Task: estimate the MACE-MPA-0 (machine-learned potential) result for BaAu2HfSe3S in P1 (remark: doubtful: it relaxed to a cell whose proportions differ from the given one's by over 8%).
Answer: shear modulus (Hill average) 8.73 GPa, Young's modulus (Hill average) 23.06 GPa, Poisson's ratio (Hill average) 0.321, longitudinal speed of sound in a polycrystal 2.214 km/s, transverse speed of sound in a polycrystal 1.138 km/s and elastic Debye temperature 121.9 K

Q: What does SevenNet-l3i5+D3(BJ) (machine-learned potential) give for LiSrAs in P63/mmc?
A: The shear modulus (Hill average) is 30.07 GPa, the Young's modulus (Hill average) is 73.79 GPa, the elastic constant C11 is 94.82 GPa, the elastic constant C12 is 24.93 GPa, the elastic constant C13 is 30.06 GPa and the elastic constant C33 is 56.11 GPa.

Task: estimate the MACE-MPA-0 (machine-learned potential) result for TaNbVW in F-43m.
Answer: shear modulus (Hill average) 45.46 GPa, Young's modulus (Hill average) 127.6 GPa, elastic constant C11 340.1 GPa, elastic constant C12 159.5 GPa, elastic constant C44 27.62 GPa and Poisson's ratio (Hill average) 0.403

Q: What does PBEsol give for Mg2CdZnSeS3 in Cm?
A: The shear modulus (Hill average) is 19.97 GPa, the Young's modulus (Hill average) is 53.95 GPa, the highest zone-centre vibration of the computed cell is 342.9 cm⁻¹, the energy of mixing from Mg2CdZnSe4 and Mg2CdZnS4 in the I-42m structure is 3.642 meV/atom, the Poisson's ratio (Hill average) is 0.351 and the longitudinal speed of sound in a polycrystal is 4.891 km/s.

Q: What does PBEsol give for rock salt LiBr?
A: The shear modulus (Hill average) is 19.13 GPa, the Young's modulus (Hill average) is 47.04 GPa, the elastic constant C11 is 52.98 GPa, the elastic constant C12 is 17.02 GPa, the elastic constant C44 is 19.94 GPa and the Poisson's ratio (Hill average) is 0.230.
Experiment gives LiBr (Fm-3m) a shear modulus of 15.06 GPa (rock salt, 295 K, Hill average of single-crystal elastic constants, ultrasonic pulse), a Young's modulus of 37.67 GPa (NaCl structure, polycrystal, 298 K, Voigt-Reuss-Hill average of single-crystal constants, from single-crystal elastic constants), a C11 of 39.4 GPa (rocksalt), a C12 of 18.7 GPa (rocksalt), a C44 of 19.3 GPa (rocksalt) and a Poisson's ratio of 0.267 (single crystal, 300 K).

Q: What does PET-OMAD-S (machine-learned potential) give for Heusler TiNi2Ga in Fm-3m?
A: The shear modulus (Hill average) is 50.27 GPa, the Young's modulus (Hill average) is 137.2 GPa, the elastic constant C11 is 194.4 GPa, the elastic constant C12 is 156.9 GPa, the elastic constant C44 is 94.89 GPa and the Poisson's ratio (Hill average) is 0.365.

Q: What does PET-MAD-S 1.6 (machine-learned potential) give for Zr6MoSn in Pm-3?
A: The shear modulus (Hill average) is 43.04 GPa, the Young's modulus (Hill average) is 112.8 GPa, the elastic constant C11 is 160.6 GPa, the elastic constant C12 is 68.55 GPa, the elastic constant C44 is 41.17 GPa and the Poisson's ratio (Hill average) is 0.310.

Task: estimate the PBEsol result for CdHg2S3 in Imm2.
Answer: shear modulus (Hill average) 16.29 GPa, Young's modulus (Hill average) 44.85 GPa, Poisson's ratio (Hill average) 0.377, longitudinal speed of sound in a polycrystal 3.502 km/s, transverse speed of sound in a polycrystal 1.558 km/s and elastic Debye temperature 178.6 K